Formula & Space group & Case & Method & Remark & Result & experiment \\
\hline
(110)-oriented rock-salt ScN surface & #225 & thickness t = 11.1 Å & RPBE & doubtful: it includes the strain energy of another functional's geometry & surface energy per unit area 2.5 J/m2 & - \\
Ga₅AlAs₆ & #156 & neutral V(As) (site 2 of 6), 36 atoms per supercell & DFT-PBEsol & - & average outward displacement of the defect's nearest neighbors -0.316 Å; maximum host-atom displacement Δr_max 0.446 Å & - \\
GaAl₃P₃As & #8 & neutral V(P) (next to 2 Al and 2 Ga), -1% biaxial strain in the (001) plane of the ordered structure, 32-atom supercell, referenced to the pure elements & DFT (LDA) & doubtful: it includes the strain energy of another functional's geometry & energy of formation 3.8 eV & - \\
LiAgCl₂ & #59 & - & DFT-PBE & - & direction-averaged hole mass mh (harmonic mean) 1.078 m0 & - \\
(0001)-oriented rhombohedral Bi surface & - & thickness t = 3.9 Å & PBEsol+SOC & - & ionisation energy 4.1 eV & - \\
Fe₃PtNi₈ & #47 & Co(Ni) (site 1 of 5), 12.5% Co doping & SCAN & - & electronic DOS in a window of about ±0.4 eV centered on the Fermi energy 0.521 states/eV per atom; spin polarization around the Fermi energy -43.09 %; M_tot per cell 16.55 μ_B; largest local spin magnetic moment μ_spin 3.218 μ_B & - \\
(010)-oriented Sc₄AlN₅ surface & #71 & thickness t = 6.6 Å & DFT-PBEsol & - & ionisation energy 3.7 eV & - \\
2H-CdI₂ & #164 & atomically thin sheet, N = 4 layers & HSE06@PBE & - & calculated energy gap 3.2 eV & CdI2 (P-3m1): band gap 3.48 eV (an indirect gap, at 77 K, by optical absorption, on a single crystal) \\
Zn₂PI & - & neutral V(Zn) (3-fold site) in a sheet, 36 atoms per supercell & DFT-HSE06 & doubtful & CBM depth below vacuum 3.9 eV & - \\
HfSSe & #12 & atomically thin sheet, number of layers: 1 & PET-OMat-S+D3(BJ) (machine-learned potential) & - & cleaving energy 0.4 J/m2 & - \\
LiSr₃SbO₆ & #167 & - & DFT-HSE06 & - & calculated energy gap 5.1 eV & - \\
(100)-oriented TiSi surface & #65 & thickness t = 7.3 Å & LDA (VWN) & doubtful: it includes the strain energy of another functional's geometry & surface energy per unit area 2.0 J/m2 & - \\
LiSe & #194 & - & PET-OMat-S (machine-learned potential) & - & volume per atom 19 Å^3/atom & - \\
WMoTe₄ & #187 & neutral Wᵢ, vs. pure elements, 24 atoms/cell & revTPSS & doubtful: it includes the strain energy of another functional's geometry & energy of formation 2.6 eV & - \\
Cd₂SbPS₆ & #8 & - & PBE+D3 & - & direction-averaged hole mass mh (harmonic mean) 0.765 m0 & - \\
(100)-oriented HfO₂ surface & #137 & thickness t = 14.4 Å & vdW-DF-cx & doubtful: it includes the strain energy of another functional's geometry & surface energy per unit area 1.5 J/m2 & - \\
ZnScGaO4 & R3m & - & DFT-HSE06 & - & calculated widest DOS gap near the Fermi level EF 4.189 eV; calculated E_gap (HOMO-LUMO) 4.189 eV & - \\
Ag₂GaAlO₄ & #164 & Zn(Al), 1 out of 4 & DFT-PBE & - & lattice parameter along the a axis 3.005 Å; cell length c 12.39 Å; average distance from the dopant site to its 6 nearest neighbors 2.083 Å; change in cell volume per atom 1.505 % & - \\
NaLi₇O₄ & #215 & - & DFT-PBE & - & lattice parameter along the a axis 4.782 Å & - \\
CdSnAs₂ & #166 & Al(Cd), 1 out of 7 & RPBE & - & electronic DOS in a window of about ±0.4 eV centered on the Fermi energy 0.483 states/eV per atom & - \\
(112̄0)-oriented In₃NAs₂ surface & #156 & thickness t = 8.1 Å & r2SCAN+D3(BJ) & - & calculated energy gap 0.7 eV & - \\
MnFePtNi & P4mm & (110) surface, 9.5 Å film & DFT-r2SCAN & doubtful: it includes the strain energy of another functional's geometry & surface energy per unit area 2.0 J/m2 & - \\
(111)-oriented Al₃Ag surface & #221 & thickness t = 4.7 Å & PBE+D3 & - & electron work function 4.2 eV & - \\
alpha-cristobalite SiO2 & P41212 & - & DFT-r2SCAN & - & calculated Eg (direct) 6.344 eV & SiO2 (P42/mnm): optical gap 8.75 eV (single crystal, 290 K, optical absorption threshold) \\